tetragonal Ti4TaC4 (I4/m) by r2SCAN+rVV10 -> formation energy from the elements -0.92 eV per atom
hexagonal Mg2Ti3O8 (P6_3mc) by r2SCAN+rVV10 -> volume per atom 10.8 Å3/atom
orthorhombic ZrGe (Pnma) by DFT (r2SCAN) -> product λ⟨ω²⟩ of EPC constant and mean square phonon frequency in r2SCAN, with any SOC correction 60 meV², r2SCAN logarithmically averaged phonon energy ħω_log, with the spin-orbit coupling correction if any 18.8 meV
tetragonal Mg5Ag3 (I4/mcm), (210) facet by DFT (r2SCAN) -> workfunction 3.94 eV
monoclinic LaTi4Se8 (C2) by r2SCAN, Reuss's bound at 300 K -> bulk modulus (Reuss bound) at 300 K calculated with r²SCAN 44.2 GPa
rhombohedral Tm2Fe17C3 (R-3m) by r2SCAN+DMFT at 600 K with a fixed double counting, paramagnetic, with an assumed rate for phonons -> DMFT resistivity at 600 K 102 μΩ·cm, paramagnetic-state thermoelectric power at 600 K from dynamical mean-field theory -2 μV/K
CdZn3Se4 (Pmn21) by hybrid DFT (HSE06) -> computed smallest valence-to-conduction band separation at the same k-point 2.10 eV, volumetric mass density 5.28 g cm⁻³, energy above the convex hull of competing phases 8 meV per atom [experiment: CdZn3Se4 (alloy, F-43m): band gap = 2.46 eV (film, 15 K, photoluminescence)]
Ir2Cu (P-3m1) by DFT (r2SCAN) -> elastic shear modulus 146 GPa, E 375 GPa
rhombohedral ordered ZnTe0.25S0.75 (R3m) by DFT (r2SCAN) -> volumetric mass density 4.65 g cm⁻³, energy above the convex hull of competing phases 64 meV per atom, energy of cohesion 2.94 eV per atom
cubic MoZn7 (Fm-3m), (100) facet by DFT (r2SCAN) -> surface energy γ 1.24 J/m²
alpha-Hf2O(PO4)2 (C2/m) by DFT (r2SCAN) -> average sound velocity vm 3.35 km/s, max. P-wave velocity VP over all directions 8.69 km/s, minimum sound velocity over all directions 2.49 km/s, characteristic acoustic impedance of the polycrystalline material 30.2 MRayl, Cahill's glass limit of the phonon thermal conductivity at 300 K 1.04 W/mK
monoclinic SbO(PO4) (C2/c) by DFT (r2SCAN) -> K0 101 GPa
tetragonal LiBO2, (110) facet by DFT (r2SCAN) -> surface energy γ 0.89 J/m²
orthorhombic Hf3Rh (Cmcm) by DFT (r2SCAN) -> elastic shear modulus 31 GPa, E 86 GPa
rhombohedral Bi8S3 (R-3m) by Meep, on r2SCAN+D4 -> polarization extinction ratio (PER) of the wire grid at 193 nm 4.6 dB, WGP transmittance at 193 nm 19 %
trigonal ordered Cd0.2Zn0.8Te (P3m1) by hybrid DFT (HSE06) -> computed smallest valence-to-conduction band separation at the same k-point 1.78 eV, computed Eg (with SOC) 1.47 eV, volumetric mass density 5.55 g cm⁻³, energy above the convex hull of competing phases 17 meV per atom
FeTi2O2(PO4)2 (P21/c) by hybrid DFT (HSE06) -> HSE06 maximum zone-center phonon frequency without the non-analytical term correction 1164 cm-1, HSE06 differential Raman cross section per unit volume of the most intense peak above 50 cm⁻¹ 874.9 10⁻⁹ per cm and steradian, HSE06 Raman efficiency summed over all non-longitudinal modes above 50 cm⁻¹ 1837.2 10⁻⁹ per cm and steradian, fraction of the total integrated Raman intensity in the strongest peak (HSE06) 48 %, dominant Raman peak frequency from the HSE06 hybrid functional 721 cm-1
Sb2Te2S (R-3m) by Boltzmann equation in r2SCAN+rVV10 -> proportion of κL due to wave-like phonon tunnelling at 300 K (Boltzmann equation, r2SCAN) 13.03 %, ratio of maximum to minimum directional lattice thermal conductivity at 300 K from the Boltzmann transport equation with the r2SCAN functional 3.83, lowest principal lattice thermal conductivity at 300 K from the phonon Boltzmann equation with r2SCAN force constants 0.55 W/mK, mean relative phonon linewidth at 300 K (BTE, r2SCAN) 5.07 %, κl,avg (300 K, phonon BTE, r2SCAN) 1.58 W/mK
tetragonal ordered CdSn0.5Ge0.5P2 (I-4) by DFT (r2SCAN) -> electron density-of-states effective mass 0.09 mₑ, hole density-of-states effective mass 0.50 mₑ, smallest splitting between the lowest and next conduction bands near the conduction band minimum 0.68 eV, effective electron mass mn* in the direction of lowest mass 0.09 mₑ, m*e along the heaviest axis 0.10 mₑ, energy separation between the CBM and the opposite-spin conduction band edge 0.00 eV
tetragonal ScAu2 (I4/mmm) by Eliashberg theory (on r2SCAN's linear response, with PBEsol's spin-orbit correction) -> r2SCAN electronic specific heat coefficient γ, including any spin-orbit correction 2.82 mJ/(mol K²), superconducting transition temperature from anisotropic Eliashberg theory in r2SCAN, including any correction for spin-orbit coupling 0.0 K, EPC constant λ 0.19, superconducting critical temperature Tc (isotropic Migdal–Eliashberg, r2SCAN, with any spin–orbit coupling correction) 0.0 K, product λ⟨ω²⟩ of EPC constant and mean square phonon frequency in r2SCAN, with any SOC correction 51 meV², ω_log 11.3 meV
tetragonal ordered MgTe0.5S0.5 (I-42d) by r2SCAN+rVV10 -> r2SCAN Boltzmann-transport lattice thermal conductivity κl along the best-conducting direction at 300 K 8.57 W/mK
SnSi2O6 (C2/c) by DFT (r2SCAN) -> lattice thermal conductivity κa at 300 K from r2SCAN BTE calculations 11.16 W/mK, r2SCAN lattice thermal conductivity κL in the b direction at 300 K from the phonon Boltzmann equation 12.21 W/mK, r2SCAN BTE lattice thermal conductivity along c at 300 K 16.34 W/mK, r2SCAN BTE mean free path Λ50 at 50% thermal conductivity accumulation at 300 K 76.2 nm, direction-averaged phonon thermal conductivity of the isotopically pure crystal at 300 K from the Boltzmann transport equation with r2SCAN 13.06 W/mK, fractional four-phonon contribution to the inverse lifetime of heat-carrying phonons at 300 K from Boltzmann transport theory at the r2SCAN level 8.0 %
orthorhombic Ca2CdP2 (Cmc2_1) by full matrix elements in PBEsol, on HSE06's bands (remark: not converged) -> μh from full matrix elements 90 cm²/Vs
cubic ZnMnCr4S8 (F-43m) by DFT (r2SCAN) -> largest site-resolved magnetic moment 4.07 μ_B, μ_0M_s 0.32 T, E(lowest non-FM order) − E(FM) -2.8 meV per magnetic atom
rhombohedral B6P (R-3m) by hybrid DFT (HSE06) -> computed smallest valence-to-conduction band separation at the same k-point 3.49 eV
hexagonal LiSnN (P6_3mc) by HSE06+D3 -> formation energy from the elements -0.28 eV per atom
cristobalite-type BPO4 by r2SCAN0 -> low-frequency dielectric constant 4.5
Pr3Pd2PtAl3 (P-62m) by DFT (r2SCAN) -> formation energy from the elements -0.91 eV per atom
LaGa2 (P6/mmm) by DFT (r2SCAN) -> elastic shear modulus 58 GPa, E 137 GPa
orthorhombic Co5Ga6 (Immm) by DFT (r2SCAN) -> r.m.s. velocity on the Fermi surface 3.16 10⁵ m/s, plasma energy along the a direction 2.87 eV, b-axis plasma energy ħω_p 2.82 eV, plasma frequency ωp along c 3.00 eV
monoclinic Na3InS3 (C2/c) by HSE06 with spin-orbit coupling where it matters, averaged at 300 K, over all directions -> average hole effective mass (HSE06) 2.48 mₑ
tetragonal Pd4Au3Ga (P4/mmm) by r2SCAN+rVV10 -> formation energy from the elements -0.29 eV per atom